Calculated properties

According to DFT (r2SCAN), CaCu5-type YCu₅ (under biaxial strain of -0.5% in the (0001) plane) has a cell length a of 4.983 Å, a unit-cell edge length c of 4.046 Å, a crystallographic density Dx of 7.760 g cm⁻³, an average distance from each atom to its closest neighbor of 2.548 Å, a minimum distance from Y to its nearest neighbors of 2.877 Å and a longest Y–neighbour distance in the first coordination sphere of 3.209 Å. When unstrained YCu5 (P6/mmm) is measured, a = 4.984, c = 4.117 Å (diffraction).
At the DFT (LDA) level, cotunnite-type MgH₂ (remark: doubtful: it includes the strain energy of another functional's geometry) shows an energy per atom referenced to the Pbcn structure of 48.28 meV per atom.